Calculated properties

formula & symmetry & case & method & remark & result & experiment \\
\hline
Ba8HfTi7O24 & I4/mmm & - & r²SCAN & - & cell volume per atom 13.0 Å3/atom & - \\
Th2ReAl3 & P63/mmc & (11-20) surface & r²SCAN+rVV10 & - & work function φ 3.58 eV & - \\
Mg$_3$NiGa$_3$ & P$\bar{6}$2m, hexagonal & (10$\bar{1}$0) slab, slab: large & RPBE & - & E$_{ad}$ of H using RPBE -0.10 eV; E$_{ad}$ of S using RPBE -1.51 eV; ΔE_H* − ΔE_S* (RPBE) 1.42 eV & - \\
Ca2GaSnN & P21/m & neutral N vacancy, N-rich & r²SCAN & - & E$_{form}$ 1.62 eV & - \\
Pb$_2$O$_3$ & P2$_1$/c, monoclinic & (1 0 $\bar{2}$) slab & r²SCAN+rVV10 & - & surface energy σ 0.68 J/m2 & - \\
TmBiTe$_3$ & R3m, rhombohedral & - & r²SCAN+rVV10 & - & elastic shear modulus 20 GPa; Young's modulus 49 GPa & - \\
Li$_2$CdTiO$_4$ & I$\bar{4}$2m, tetragonal & - & r²SCAN & - & bulk modulus 72 GPa & - \\
Cu2HgSnTe4 & I-42m & neutral tellurium-site vacancy, tellurium-rich environment & r²SCAN & - & E$_{form}$ 1.49 eV & - \\
YCo$_2$B$_2$ & I4/mmm, tetragonal & - & r²SCAN & - & elastic shear modulus 114 GPa; Young's modulus 275 GPa & - \\
LaCo$_5$P$_3$ & Cmcm, orthorhombic & - & r²SCAN & - & ρ$_{calc}$ 7.42 g/cm³; formation energy ΔE$_{cp}$ relative to the most competing phases -5 meV atom⁻¹; cohesive energy E$_c$ 4.91 eV/atom; DOS at E$_F$ 0.43 per eV per atom & density = 7.22 g/cm³ (X-ray density, X-ray diffraction) \\
bismite (Bi$_2$O$_3$) & - & - & r²SCAN & - & cell volume per atom 16.7 Å3/atom & volume = 16.51 Å³/atom (diffraction) \\
Sc$_2$RuCu & P4/mmm, tetragonal & (1 0 3) slab & r²SCAN+rVV10 & - & work function φ 3.73 eV & - \\
Ce$_3$GeTe$_2$ & C2/m, monoclinic & (1 3 1) slab & r²SCAN & - & surface energy σ 0.56 J/m2 & - \\
RbLiSe & P4/nmm & - & TDDFT on the F centre (PBE0, in an embedded cluster) & - & mean F-center absorption energy (TDDFT) 2.39 eV; F-centre excitation energy (lowest band component, TD-DFT) 2.251 eV; energy splitting ΔE of the F center's optical absorption band in TDDFT 0.21 eV & - \\
wurtz-stannite AgCd$_2$GaS$_4$ & - & (1 1 0) slab & r²SCAN+rVV10 & - & electron affinity at the semilocal level 4.39 eV; depth of the valence band maximum below the vacuum level in semilocal DFT 6.03 eV & - \\
Bi$_2$O$_2$(SO$_3$) & Aem2, orthorhombic & - & HSE06 & - & computed min. direct gap 4.10 eV; computed band gap with SOC 3.48 eV & - \\
Al$_4$GeC$_4$ & P6$_3$mc, hexagonal & (20$\bar{2}$1) slab & r²SCAN & may be polar & surface energy σ 2.02 J/m2 & - \\
Y$_3$FeGe$_3$ & C2/m, monoclinic & - & r²SCAN & - & cell volume per atom 21.1 Å3/atom & - \\
CoGaGe & P2$_1$/m, monoclinic & (0 0 1) slab, spin-restricted & r²SCAN & - & work function φ 4.12 eV & - \\
HoBi$_7$Zn$_{16}$V$_8$O$_{48}$ & P1, triclinic & - & r²SCAN & - & cell volume per atom 12.9 Å3/atom & - \\
Pt$_3$Be$_2$Zn & P4/mmm, tetragonal & (0 0 1) slab & r²SCAN & - & adsorption energy of the undissociated H$_2$S molecule with the r²SCAN meta-GGA -0.40 eV & - \\
ZrMnGe & Pnma, orthorhombic & (2 1 0) slab, slab: large & r²SCAN & - & r²SCAN adsorption energy of O -2.22 eV; E$_{ads}$ of OH (r2SCAN) -1.91 eV; r2SCAN adsorption energy of O relative to that of OH -0.30 eV & - \\
ThCr2Si2-type LaCo$_2$Si$_2$ & I4/mmm, tetragonal & - & r²SCAN & - & rms electron velocity at the Fermi level 3.58 10⁵ m/s; a-axis plasma energy ħω_p 3.21 eV; ω$_p$,b 3.21 eV; ħω_p,c 4.02 eV & - \\
Cr$_8$ZrMo$_7$F$_{48}$ & R$\bar{3}$, rhombohedral & - & r²SCAN+U & the magnetic order is undecided & maximum local magnetic moment 2.51 μB; magnetic polarization J 0.06 T; magnitude of the spin polarisation P at the Fermi energy 100 %; energy gain of the FM state over the most stable alternative spin configuration -9 meV per magnetic atom & - \\
monoclinic InVO4 & C2/m & (110) surface & HSE06, as a correction to r²SCAN & - & electron affinity (EA) from the HSE06 hybrid functional 3.17 eV; ionisation energy calculated with HSE06 7.85 eV & - \\
Cu2HgSiTe2S2 & C2 & (100) surface & r²SCAN & may be polar & surface energy σ 0.81 J/m2 & - \\
MnNi4Ga3 & R-3m & (01-18) surface & PET-MAD, on structures that it relaxed and DFT didn't & on (01−18), with the saddle 0.87 eV below the gas & activation energy for dissociative chemisorption of H$_2$(g) (ML potential energies and geometries) 0.00 eV & - \\
In2Si2O7 & C2/m & neutral O vacancy & HSE06 & - & net moment change per monovacancy (ΔM$_{vac}$) 0.00 μB & - \\
AgAuI$_4$ & C2/c, monoclinic & neutral I vacancy defect (VI) & r²SCAN+rVV10 & - & net moment change per monovacancy (ΔM$_{vac}$) 1 μB & - \\
AgGaTeSe & Cc, monoclinic & - & r²SCAN+rVV10 & - & ΔE$_f$ -0.40 eV/atom & - \\
Zn$_{15}$SnTa$_8$N$_{24}$ & P1, triclinic & - & HSEsol & - & net magnetic moment μ 0.00 μB/atom & - \\
V3Si2O8 & Cmce & neutral O vacancy, O-rich & r²SCAN & - & E$_{form}$ 5.90 eV & - \\